DFT results

We ran PBE+D3(BJ) on 3C-SiC and found that its average volume per atom is 10.2 A^3/atom. In experiments on it, the volume is 10.35 Å³/atom (diffraction). When N2 Si1 Zn1 (P3m1) ((0001)-plane biaxial strain: -2%) is calculated with PBE+D3(BJ), the average volume per atom is 10.2 A^3/atom. When As3 Ba2 Mg4 Sb1 (Cm) is calculated with PET-OMAD-S (machine-learned potential), the average volume per atom is 27.8 A^3/atom. When rutile-type IrO2 (under 1.5 GPa) is calculated with DFT-LDA, the average volume per atom is 10.2 A^3/atom. In the lab, IrO2 (P42/mnm) at ambient pressure shows a volume of 10.68 Å³/atom (diffraction). We ran r2SCAN meta-GGA on NbMo2Al (P4/mmm) and found that its average volume per atom is 16.1 A^3/atom. We ran DFT (PBEsol) on K1 O3 Ta1 (Pm-3m) ((001)-plane biaxial strain: -1.2%) and found that its average volume per atom is 12.5 A^3/atom. Experiment gives unstrained K1 O3 Ta1 (Pm-3m) a volume of 12.69 Å³/atom (298 K, diffraction). When Pb1 S2 Sc1 (P4/mmm) is calculated with PET-OMAD-S (machine-learned potential), the average volume per atom is 21.6 A^3/atom. When gamma-CuI (F-43m) is calculated with DFT (PBE), the average volume per atom is 28.5 A^3/atom. Experimentally, it has a volume of 29.08 Å³/atom (diffraction). We ran r2SCAN meta-GGA on body-centered cubic Nb and found that its average volume per atom is 18.0 A^3/atom. In the lab, it shows a volume of 17.98 Å³/atom (diffraction). When dhcp Ag (under 2.5 GPa) is calculated with PBE+rVV10L, the average volume per atom is 17.0 A^3/atom. In the lab, Ag (P63/mmc) at ambient pressure shows a volume of 18.04 Å³/atom (diffraction). When CaCN2 (R-3m) is calculated with DFT (PBEsol), the average volume per atom is 14.3 A^3/atom. Experiment gives it a volume of 14.54 Å³/atom (diffraction). We ran DFT-LDA on zinc-blende InAs (F-43m) (at 1.5 GPa) and found that its average volume per atom is 27.0 A^3/atom. In experiments on InAs (F-43m) at ambient pressure, the volume is 27.79 Å³/atom (diffraction). We ran DFT (PBEsol) on NaO4Re (I41/a) and found that its average volume per atom is 13.9 A^3/atom. We ran DFT (PBEsol) on wurtzite BeS and found that its average volume per atom is 14.2 A^3/atom. We ran PET-OMAD-S (machine-learned potential) on cubic diamond (C) ((001)-plane biaxial strain: +1.6%) and found that its average volume per atom is 5.8 A^3/atom. Experiment gives unstrained C (Fd-3m) a volume of 5.67 Å³/atom (323 K, diffraction). We ran MS2 on C1 Nb1 (Pm-3m) and found that its average volume per atom is 14.0 A^3/atom. In the lab, C1 Nb1 (Fm-3m) shows a volume of 11.16 Å³/atom (diffraction). When Au1 Li3 (Fm-3m) (uniaxial [001] strain of +3%) is calculated with SCAN, the average volume per atom is 14.8 A^3/atom. Experimentally, unstrained Au1 Li3 (Fm-3m) has a volume of 15.64 Å³/atom (diffraction). When zincblende CdSe ((001)-plane biaxial strain: +2.4%) is calculated with Stillinger-Weber (force field), the average volume per atom is 28.4 A^3/atom. In experiments on unstrained CdSe (P63mc), the volume is 28.05 Å³/atom (diffraction). When Nb1 Rh1 (P63/mmc) is calculated with MACE-MPA-0 (machine-learned potential), the average volume per atom is 18.2 A^3/atom. Measurements on Nb1 Rh1 (P4/mmm) find a volume of 15.38 Å³/atom (diffraction). When InTe-II is calculated with r2SCAN meta-GGA, the average volume per atom is 30.2 A^3/atom. When InTe (Fm-3m) is measured, the volume is 29.22 Å³/atom (diffraction). When NaTl-type LiZn (Fd-3m) is calculated with r2SCAN meta-GGA, the average volume per atom is 14.2 A^3/atom. Experiment gives LiZn (Fd-3m) a volume of 15.14 Å³/atom (diffraction). When wurtzite GaN (P63mc) is calculated with GFN1-xTB (tight binding), the average volume per atom is 13.0 A^3/atom. In the lab, GaN (P63mc) shows a volume of 11.52 Å³/atom (diffraction). We ran DFT-LDA on As1 Cl6 Li1 (R-3) and found that its average volume per atom is 19.7 A^3/atom. When cubic Rb2Te is calculated with PET-OMAD-S (machine-learned potential), the average volume per atom is 49.9 A^3/atom. We ran DFT (PBE) on rock-salt ZrC (Fm-3m) (at 2 GPa) and found that its average volume per atom is 13.0 A^3/atom. As measured, ZrC (Fm-3m) at ambient pressure has a volume of 12.98 Å³/atom (298 K, diffraction). We ran AM05 on TiNiSb (F-43m) and found that its average volume per atom is 16.9 A^3/atom. In experiments on TiNiSb (F-43m), the volume is 16.92 Å³/atom (diffraction). We ran PET-MAD-S 1.6 (machine-learned potential) on Mg1 O2 Zn1 (P-6m2) ((0001)-plane biaxial strain: -1%) and found that its average volume per atom is 11.0 A^3/atom. We ran PET-OMAD-S (machine-learned potential) on Al1 B1 N2 (P-4m2) ((110)-plane biaxial strain: -1%) and found that its average volume per atom is 8.0 A^3/atom. When rhombohedral NaN3 (uniaxial [0001] strain of +2%) is calculated with DFT-LDA, the average volume per atom is 13.3 A^3/atom. We ran AM05 on Ga2 Y1 (P6/mmm) ((0001)-plane biaxial strain: +1.2%) and found that its average volume per atom is 20.3 A^3/atom. As measured, unstrained Ga2 Y1 (P6/mmm) has a volume of 21.10 Å³/atom (diffraction). We ran DFT (PBEsol) on C2 Hf2 N1 Zr1 (P-3m1) and found that its average volume per atom is 12.2 A^3/atom. We ran r2SCAN meta-GGA on rocksalt YS (Fm-3m) (under 1.5 GPa) and found that its average volume per atom is 20.8 A^3/atom. Measurements on YS (Fm-3m) at ambient pressure find a volume of 20.65 Å³/atom (diffraction).